Calculated properties

Calculations on Nb6Ru7 (R-3m) with HSE06 hybrid DFT (remark: doubtful: it includes the strain energy of another functional's geometry) yield an enthalpy of formation of -0.17 eV per atom.

With HSE06 hybrid DFT, we obtain for a (11-20)-oriented ordered ZnS0.4Se0.2Te0.4 surface (R3m) (8.1 Å film) a surface formation energy of 0.21 J m-2.

Calculations on Sc2Pb3Ge (Pm) with DFT (PBEsol) yield a bulk elastic modulus of 67 GPa.

Calculations on MgLa4Cu (P4/mmm) with EV93 yield a N(E) within ~0.2 eV of E_F of 1.428 states/eV per atom.

With r2SCAN meta-GGA, we obtain for a (101)-oriented Rh2CoAl3 surface (P4/mmm) (11.1 Å film) a N(E) within ~0.2 eV of E_F of 0.372 states/eV per atom, a spin polarization ratio near the Fermi energy of 9.13 % and a largest atomic spin magnetic moment of 0.961 μ_B.

With DFT-LDA, we obtain for an isolated sheet of TaWReS6 (Cm) (1 layer) an electron affinity χ of 4.67 eV.

Calculations on Zn substituting for Li in RbLiMoO4 (Cc) (1 in 4) with DD-PBE0 yield a computed occupied-unoccupied gap of 3.642 eV, a cell spin magnetic moment of 1 μ_B and a largest atomic spin magnetic moment of 0.503 μ_B.

With HSE06 hybrid DFT, we obtain for a (100)-oriented iridium diboride surface (Pmmn) (7.8 Å film) a workfunction of 5.23 eV.

Calculations on an isolated sheet of MoSSe (Pnnm) (1 layer) with HSE06+D3 yield a computed bandgap of 2.17 eV. Experiment gives MoSSe (Janus 1H monolayer, P3m1) an optical gap of 1.75 eV (monolayer, 77 K, photoluminescence).

Calculations on a (100)-oriented CoPdSi surface (P4/nmm) (14.0 Å film) with r2SCAN meta-GGA yield a N(E) within ~0.2 eV of E_F of 0.564 states/eV per atom, a spin polarization ratio near the Fermi energy of -23.83 % and a largest atomic spin magnetic moment of 1.455 μ_B.

Calculations on CrCo3 (I4/mmm) with DFT (PBEsol) (remark: doubtful) yield a bulk elastic modulus of 234 GPa.

Calculations on Hg incorporated on the In sublattice (site 5 of 5) in ordered In0.625Ga0.375Te0.125Se0.875 (P3m1) (1 in 15) with vdW-DF3-opt2 yield a computed occupied-unoccupied gap of 0.000 eV.

With DFT (PBEsol), we obtain for Gd incorporated on the Y sublattice in Y2Pt3NiGe4 (C222) (1 in 6) a substitutional energy of -0.04 eV.

With PET-MAD-S 1.6 (machine-learned potential), we obtain for Ca3Cd4 (Immm) a θ_D from elastic constants of 204.5 K.

With DFT (PBEsol), we obtain for a neutral As antisite on the Ga site (site 2 of 3) in In4Ga3PAs6 (P1) (28-atom cell, from the pure elements) a ΔE_f of 1.91 eV.

Calculations on Sc incorporated on the Ga sublattice in spinel zinc gallate (Fd-3m) (1 in 8) with r2SCAN meta-GGA yield a substitutional energy of -3.80 eV.

With DFT-LDA, we obtain for a neutral Sn antisite on the Ti site in a sheet of ZrTiSnS6 (36-atom cell) an ionisation energy of 6.59 eV.

Calculations on ScZrZn2 (P4/mmm) with rev-vdW-DF2 yield a N(E) within ~0.2 eV of E_F of 0.936 states/eV per atom and an average band velocity magnitude at E_F of 2.099 10⁵ m/s.

With optPBE-vdW, we obtain for BaCa2MgSnSiO8 (P3) an enthalpy of formation of -2.83 eV per atom.

Calculations on a (11-20)-oriented HfMoN2 surface (P-6m2) (7.3 Å film) with PET-OMAD-S (machine-learned potential) yield a surface formation energy of 2.31 J m-2.

Calculations on Ra incorporated on the Ba sublattice in Ba2Nb5O9 (P4/mmm) (1 in 4) with BEEF-vdW yield a substitutional energy of 0.46 eV.

Calculations on Hf substituting for La in La2Pd4GaAl3 (C222) (1 in 6) with r2SCAN meta-GGA yield an a-axis length of 6.056 angstrom, a b of 6.294 angstrom, a c-axis length of 10.07 angstrom, an average distance from the dopant site to its 18 nearest neighbors of 3.322 angstrom and a relative variation of the volume per atom of -2.492 %.

With DFT-LDA, we obtain for an isolated sheet of TiS5 (Cmcm) (2 layers) a computed bandgap of 0.00 eV.

With PBEsol+D3(BJ), we obtain for the (001) surface of Ca2NF (Fd-3m) (12.3 Å film) an electron affinity χ of 0.49 eV.